Calculated properties

formula & symmetry & system & observed & theory & remark & result \\
\hline
YCd2SbO6 & R3 & - & - & ωB97X & - & computed E_gap 8.48 eV \\
MoCu2 & I4/mmm & on the lattice of NbCu2 & - & DFT-r2SCAN & - & density of electronic states g(E) within roughly 0.2 eV on either side of the Fermi level 0.645 states/eV per atom; average Fermi velocity 5.025 10⁵ m/s; unscreened plasma energy averaged over polarisation directions 6.399 eV; ab-plane unscreened plasma frequency 7.127 eV; c-axis Drude plasma frequency 4.610 eV; ⟨ρλ⟩ (orientational average) 7.420 10⁻¹⁶ Ω m² \\
Nb5Ru & Cmmm & - & - & PET-OMat-S (machine-learned potential) & - & atomic volume 17.5 Å³ per atom \\
layered perovskite K₂SrTa₂O₇ & - & - & volume 14.42 Å³/atom (diffraction) & MACE-MPA-0 (machine-learned potential) & - & atomic volume 14.9 Å³ per atom \\
Ca₂PbCl₆ & C2/m, monoclinic & - & - & rVV10 & - & incompressibility 29 GPa \\
RbMgSbI₆ & P312, trigonal & at 4 GPa & - & GLLB-SC & - & computed E_gap 3.49 eV \\
InSnTe₃ & P3̄1m, trigonal & - & - & DFT (LDA) & - & density of electronic states g(E) within roughly 0.2 eV on either side of the Fermi level 0.109 states/eV per atom; Voigt–Reuss–Hill shear modulus 10.96 GPa; aggregate Young's modulus Y (VRH) 28.82 GPa; elastic stiffness c11 69.81 GPa; elastic stiffness c12 24.34 GPa; elastic stiffness c13 11.67 GPa \\
AlBNP & P3m1, trigonal & at 10 GPa & - & DFT-r2SCAN & - & ΔV/V -4.980 % \\
In₄NSb₃ & Pmm2, orthorhombic & - & - & DFT-PBEsol & - & frequency of the lowest Γ-point optical mode (negative values denote imaginary frequencies) 32.20 cm⁻¹ \\
MgRuAl & Pmmm, orthorhombic & - & - & HISS & - & polycrystalline P-wave velocity 6.265 km s⁻¹; transverse wave speed cT in a polycrystalline solid 3.511 km s⁻¹; Debye temperature from elastic constants 443.0 K \\
MnNiPdO₆ & P312, trigonal & - & - & DFT-PBEsol & doubtful: it includes the strain energy of another functional's geometry & mixing enthalpy with respect to P3̄1m MnPd₂O₆ and P3̄1m MnNi₂O₆ 6.897 meV/atom \\
D022 TaNi3 & I4/mmm & -1.2% biaxial strain in the (001) plane & unstrained TaNi3 (I4/mmm): volume 12.26 Å³/atom (diffraction) & PET-OMat-S (machine-learned potential) & - & atomic volume 12.2 Å³ per atom \\